Q: What does MACE-MPA-0+D3(BJ) (machine-learned potential) give for ScAl2N3 (space group P3m1)?
A: The cell volume per atom is 11.7 Å^3/atom.

Q: What does PET-OMat-S (machine-learned potential) give for Mn2CoAuSb2 (space group R3m)?
A: The cell volume per atom is 19.2 Å^3/atom.

Q: What does PBE+D3(BJ) give for AuAlSSe (space group R3m) (remark: doubtful)?
A: The cell volume per atom is 23.2 Å^3/atom.

Task: estimate the SCAN result for L12 Ni3Ge (at 6 GPa).
Answer: cell volume per atom 10.6 Å^3/atom

Task: estimate the GGA-PBE result for Pb6GaBi (space group R-3m).
Answer: cell volume per atom 30.5 Å^3/atom

Task: estimate the MACE-MPA-0 (machine-learned potential) result for AgAlMo2O8 (space group P2) (biaxial ε_∥ = -4.5%, (001) plane).
Answer: cell volume per atom 11.2 Å^3/atom

Task: estimate the SevenNet-l3i5 (machine-learned potential) result for cubic CaTiO3 (space group Pm-3m) (at 2.5 GPa).
Answer: cell volume per atom 11.6 Å^3/atom
In experiments on CaTiO3 (Pnma) at ambient pressure, the volume is 11.18 Å³/atom (298 K, diffraction).

Task: estimate the GGA-PBEsol result for BiSbSe3 (space group R3m).
Answer: cell volume per atom 25.6 Å^3/atom

Task: estimate the RPBE result for face-centered cubic palladium.
Answer: cell volume per atom 15.8 Å^3/atom
Experimentally, it has a volume of 14.75 Å³/atom (diffraction).

Task: estimate the GGA-PBE result for MgZr3 (space group Pm-3m).
Answer: cell volume per atom 22.4 Å^3/atom

Q: What does MACE-MPA-0 (machine-learned potential) give for ordered SrHf0.5Ti0.5O3 (space group I4/m) (biaxial ε_∥ = -3%, (001) plane)?
A: The cell volume per atom is 12.6 Å^3/atom.

Task: estimate the MACE-MPA-0 (machine-learned potential) result for PbCaTa2O6 (space group I-42m).
Answer: cell volume per atom 13.2 Å^3/atom

Task: estimate the PET-OMAD-S+D3(BJ) (machine-learned potential) result for LaTiTaO6 (space group Pna21) (-0.75% biaxial strain in the (001) plane).
Answer: cell volume per atom 12.3 Å^3/atom

Task: estimate the PET-OMAD-S (machine-learned potential) result for alpha-caesium tin bromide (biaxial ε_∥ = +0.5%, (110) plane).
Answer: cell volume per atom 38.4 Å^3/atom

Task: estimate the LAK result for NbV (space group Cmmm) (biaxial ε_∥ = -2.4%, (010) plane).
Answer: cell volume per atom 16.1 Å^3/atom

Task: estimate the PBE+D3 result for cubic K3Sb (space group Fm-3m) (at 4 GPa).
Answer: cell volume per atom 31.1 Å^3/atom
Experiment gives K3Sb (Fm-3m) at ambient pressure a volume of 38.29 Å³/atom (diffraction).

Q: What does PET-OMat-S (machine-learned potential) give for ordered MnS0.5Te0.5 (space group Cm)?
A: The cell volume per atom is 26.7 Å^3/atom.

Q: What does MACE-MPA-0 (machine-learned potential) give for InVSe4 (space group P21/c) (+0.5% axial strain in the [010] direction)?
A: The cell volume per atom is 22.5 Å^3/atom.

Task: estimate the PBE+D3(BJ) result for ordered ReS0.75Se0.75Te0.5 (space group Pm).
Answer: cell volume per atom 19.6 Å^3/atom

Q: What does MACE-MPA-0 (machine-learned potential) give for ordered Sc0.6In0.4N (space group I4/mmm) (biaxial ε_∥ = -0.75%, (110) plane)?
A: The cell volume per atom is 12.0 Å^3/atom.

Q: What does SevenNet-l3i5+D3(BJ) (machine-learned potential) give for ordered Cd0.2Zn0.8S (space group P3m1) (biaxial ε_∥ = +2%, (0001) plane)?
A: The cell volume per atom is 21.1 Å^3/atom.

Q: What does GGA-PBEsol give for Ti4Nb3Al9 (space group P4/mmm) (biaxial ε_∥ = -2%, (001) plane)?
A: The cell volume per atom is 15.6 Å^3/atom.

Task: estimate the SCAN result for WAg (space group Cmmm).
Answer: cell volume per atom 16.1 Å^3/atom

Q: What does revPBE give for MgCdHg4O6 (space group P3m1)?
A: The cell volume per atom is 17.6 Å^3/atom.